Calculated properties

We ran PET-OMAD-S (machine-learned potential) on RbCl (rubidium chloride) [R3m] and found that its energy of formation is -1.95 eV/atom. When RbCl (Fm-3m) is measured, the formation enthalpy is -430.5 kJ/mol (298 K).
When Li2O [P42/mnm] is calculated with OFR2, the energy of formation is -1.78 eV/atom. In experiments on Li2O (Fm-3m), the formation enthalpy is -598 kJ/mol, or -2.066 eV/atom (298 K, Kubaschewski thermochemical tables).
We ran HSE06 on CdHg4S2Se3 [Imm2] and found that its energy of formation is -0.37 eV/atom.
When YHfNO₂ [I2₁2₁2₁] is calculated with HSE06, the energy of formation is -3.01 eV/atom.
When Mg₄ZrAg [P4/mmm] is calculated with SCAN, the energy of formation is -0.11 eV/atom.
When Ca3Zn3S5Se [P3m1] is calculated with r2SCAN, the energy of formation is -1.46 eV/atom.
We ran HSE06 on ReCu4In [F-43m] and found that its energy of formation is 0.42 eV/atom.
When Co₂NiSn₃ [C2/m] is calculated with PBEsol, the energy of formation is 0.02 eV/atom.
When RbAgSc₂S₄ [P6̄m2] is calculated with PET-OMAD-S (machine-learned potential), the energy of formation is -1.49 eV/atom.
When PbWF₆ [Fm3̄m] is calculated with PBEsol, the energy of formation is -2.24 eV/atom.
When MoWSe₆ [C2/m] is calculated with AM05 (remark: doubtful: it includes the strain energy of another functional's geometry), the energy of formation is -0.23 eV/atom.
When Ta₈AlGaGe₂ [P422] is calculated with AM05, the energy of formation is -0.30 eV/atom.
We ran PBEsol+D3(BJ) on gamma-silicon nitride and found that its energy of formation is -1.32 eV/atom. In experiments on Si3N4 (Fd-3m), the formation enthalpy is -776 kJ/mol (powder, oxide melt drop solution calorimetry).
We ran r2SCAN on Mg₂Cd₂Zn₂TeSe₅ [Pm] and found that its energy of formation is -0.92 eV/atom.
When SrPd₂In [P6₃/mmc] is calculated with r2SCAN, the energy of formation is -0.70 eV/atom.
We ran AM05 on Sc₂Al₃Ge [R3̄m] and found that its energy of formation is -0.51 eV/atom.
When PdSe6Br2 [P-1] is calculated with PBEsol (remark: doubtful: it includes the strain energy of another functional's geometry), the energy of formation is -0.14 eV/atom.
When InGa4P2Bi3 [I-4m2] is calculated with PBEsol, the energy of formation is -0.02 eV/atom.
When Ti2Si [I4/mcm] is calculated with SevenNet-l3i5 (machine-learned potential), the energy of formation is -0.66 eV/atom.
We ran HSE06 on RbSbF6 [Fm-3m] and found that its energy of formation is -2.66 eV/atom.
When ScCu5 [F-43m] is calculated with r2SCAN, the energy of formation is -0.17 eV/atom.
When RuPtAl₂ [P4/mmm] is calculated with MACE-MPA-0 (machine-learned potential), the energy of formation is -0.93 eV/atom.
When Sr₄Ir₂Pt₂CN₃ [Fmmm] is calculated with r2SCAN, the energy of formation is -0.70 eV/atom.
When BiY3Se6 [Pm] is calculated with rVV10, the energy of formation is -1.47 eV/atom.